formula & space group & system & functional & remark & result & lab value \\
\hline
InGa$_{2}$AlSb$_{4}$ & Pmm2 & - & HSE & - & computed E$_{g}$ (direct) 0.901 eV & - \\
CdGa4P4S & R3m & - & PET-MAD-S 1.6 (machine-learned potential) & - & shear modulus (VRH average) 42.06 GPa; VRH-averaged elastic modulus E 106.0 GPa; second-order elastic constant C$_{11}$ 136.2 GPa; second-order elastic constant C$_{12}$ 43.11 GPa; second-order elastic constant C$_{13}$ 36.62 GPa; second-order elastic constant C$_{33}$ 159.4 GPa & - \\
ordered AlAs$_{0.75}$Sb$_{0.25}$ & P$\bar{4}$m2 & - & PET-OMAD-S (machine-learned potential) & - & cell volume per atom 24.4 Å3/atom & - \\
geikielite (MgTiO$_{3}$) & R$\bar{3}$ & - & GGA-PBEsol & - & lowest optical phonon frequency at Γ (imaginary shown as negative) 223.5 1/cm; average lattice thermal conductivity at 300 K 11.22 W m⁻¹ K⁻¹; κ$_{ph}$(300 K) perpendicular to the c axis 11.59 W m⁻¹ K⁻¹; lattice thermal conductivity parallel to c (300 K) 10.49 W m⁻¹ K⁻¹; direction-averaged lattice contribution to the thermal conductivity at 300 K with every element isotopically pure 11.33 W m⁻¹ K⁻¹ & thermal conductivity 7.53 W/(m K) (commercial dielectric ceramic grade) \\
TiRhAu & C2/c & - & HISS & - & DOS near E$_{F}$ (about ±0.2 eV) 0.208 states/eV per atom; shear modulus (VRH average) 45.46 GPa; VRH-averaged elastic modulus E 127.1 GPa; VRH Poisson's ratio 0.398; polycrystalline longitudinal elastic wave velocity v$_{l}$ 4.613 km s⁻¹; transverse acoustic velocity v$_{T}$ in polycrystalline form 1.902 km s⁻¹ & - \\
MgCdZnS3 & R3m & +2% uniaxial strain along [11-20] & GGA-PBEsol & - & lowest optical phonon frequency at Γ (imaginary shown as negative) 43.43 1/cm; mean high-frequency relative permittivity 5.427; orientationally averaged refractive index in the long-wavelength limit 2.329 & - \\
Ag4Cu4Bi3Sb & P-43m & - & MACE-MPA-0 (machine-learned potential) & - & heat of formation 0.10 eV atom⁻¹ & - \\
Rb$_{2}$SeCl$_{6}$ & Fm$\bar{3}$m & - & GGA-PBEsol & - & lowest optical phonon frequency at Γ (imaginary shown as negative) 38.00 1/cm & - \\
LaSn$_{2}$Ge$_{2}$ & P$\bar{3}$m1 & on the lattice of LaGa2Ge2 & GGA-PBEsol & - & DOS near E$_{F}$ (about ±0.2 eV) 0.576 states/eV per atom; isotropically averaged Drude plasma energy 5.361 eV; basal-plane Drude plasma energy ħω_p 5.179 eV; c-axis unscreened plasma energy 5.708 eV; bulk resistivity × MFP, directional mean 12.48 10⁻¹⁶ Ω m²; bulk resistivity × MFP, basal plane 13.09 10⁻¹⁶ Ω m² & - \\
CaAl$_{4}$ & I4/mmm & - & GGA-PBEsol & - & cell volume per atom 20.7 Å3/atom & - \\
ordered VSe$_{0.75}$S$_{1.25}$ & Cm & - & HSE06+D3(BJ) & - & magnetic moment 0.35 μB per atom & - \\
BaMn2Bi2 & P-3m1 & - & SCAN & not the ground state & DOS near E$_{F}$ (about ±0.2 eV) 0.175 states/eV per atom; spin polarization P close to the Fermi level -44.76 %; maximum local spin moment 4.441 μ_B & BaMn2Bi2 (I4/mmm): ordered moment 3.83 μB (for Mn, at 4 K, by neutron diffraction, on a single crystal) \\
CaRu$_{2}$GeAs & I4mm & - & PET-OMat-S (machine-learned potential) & - & second-order elastic constant C$_{44}$ 47.45 GPa; VRH Poisson's ratio 0.265; polycrystalline longitudinal elastic wave velocity v$_{l}$ 5.050 km s⁻¹; transverse acoustic velocity v$_{T}$ in polycrystalline form 2.855 km s⁻¹; elastic-constant Debye temperature T$_{D}$ 357.8 K & - \\
In$_{4}$P$_{2}$AsSb & I$\bar{4}$ & - & PET-OMat-S (machine-learned potential) & - & bulk modulus 49 GPa & - \\
Nb$_{4}$CN$_{3}$ & Amm2 & - & r2SCAN+SOC & - & cell volume per atom 11.0 Å3/atom & - \\
LaFeO$_{3}$ & Imma & - & HSE & doubtful & computed E$_{gap}$ 1.82 eV & - \\